Computed values

wurtzite BP [P63mc, hexagonal] was studied in PET-OMat-S (machine-learned potential), where its energy of formation equals -0.41 eV/atom. Experimentally, BP (cubic, F-43m) has a formation enthalpy of -27.6 kcal/mol (298 K).
Mo2SeTe3 [Pm, monoclinic] was studied in PBEsol (remark: doubtful: it includes the strain energy of another functional's geometry), where its energy of formation equals -0.29 eV/atom.
Within MS2, Cd4ZnSeS4 [Cm] (remark: doubtful: it includes the strain energy of another functional's geometry) is found to have an energy of formation of -0.62 eV/atom.
Mo4S7Se [P3m1] was studied in r²SCAN+D3(BJ), where its energy of formation equals -1.01 eV/atom.
SnCd2Te3 [I4/mmm, tetragonal] was studied in PET-OMat-S (machine-learned potential), where its energy of formation equals -0.29 eV/atom.
MnNiAl2 [P4/mmm, tetragonal] was studied in r²SCAN (remark: doubtful), where its energy of formation equals -0.50 eV/atom.
Within PBE+D3, Mg6Zn5In [Imm2, orthorhombic] (remark: doubtful: it includes the strain energy of another functional's geometry) is found to have an energy of formation of -0.01 eV/atom.
Within PET-OMAD-S (machine-learned potential), ZrTiSi2 [Pmc21] is found to have an energy of formation of -0.91 eV/atom.
Within LDA, HfTiN [Cmmm, orthorhombic] (remark: doubtful: it includes the strain energy of another functional's geometry) is found to have an energy of formation of -1.73 eV/atom.
Sr3Zr2SnO9 [Cmmm, orthorhombic] was studied in r²SCAN, where its energy of formation equals -3.19 eV/atom.
Within AM05, PbCdSnTe3 [P3m1, trigonal] (remark: doubtful: it includes the strain energy of another functional's geometry) is found to have an energy of formation of -0.31 eV/atom.
Within PBE, Zr5CN4 [I4/mmm] is found to have an energy of formation of -1.61 eV/atom.
HfTiS4 [Pc, monoclinic] was studied in PBEsol (remark: doubtful: it includes the strain energy of another functional's geometry), where its energy of formation equals -1.37 eV/atom.
AsTaO4 [Pc, monoclinic] was studied in LDA (remark: doubtful: it includes the strain energy of another functional's geometry), where its energy of formation equals -2.41 eV/atom.
Nb3HfO8 [Immm, orthorhombic] was studied in PBEsol, where its energy of formation equals -2.81 eV/atom.
Within PBE, BaWO4 [I41/amd] is found to have an energy of formation of -2.74 eV/atom. Measurements on BaWO4 (I41/a) find a formation enthalpy of -1703 kJ/mol, or -2.942 eV/atom (298 K).
Ta3NbO10 [Pm] was studied in PBEsol, where its energy of formation equals -2.83 eV/atom.
Within LDA, Co3RuSi8 [Pm-3m] is found to have an energy of formation of -0.53 eV/atom.
YSc3InN5 [I4mm] was studied in PBEsol, where its energy of formation equals -1.51 eV/atom.
Within SCAN, Sn2CGe [P3m1] (remark: doubtful: it includes the strain energy of another functional's geometry) is found to have an energy of formation of 0.71 eV/atom.
GeSb2Te4 [R3m] was studied in rev-vdW-DF2, where its energy of formation equals -0.12 eV/atom. Measurements on GeSb2Te4 (layered tetradymite-like, R-3m) find a formation enthalpy of -79.14 kJ/mol (298 K, silver-saturated, extrapolated from 455-505 K, EMF of galvanic cells).
FeAl [Pm-3m, cubic] was studied in SevenNet-l3i5 (machine-learned potential), where its energy of formation equals -0.37 eV/atom. In experiments on it, the formation enthalpy is -50 kJ/mol (thermochemical measurement).
Tl3AsSeS2 [Cm, monoclinic] was studied in r²SCAN, where its energy of formation equals -0.40 eV/atom.
An atomically thin sheet of 2H-TaS2 (1 ML) was studied in LDA (remark: doubtful: it includes the strain energy of another functional's geometry), where its energy of formation equals -1.16 eV/atom.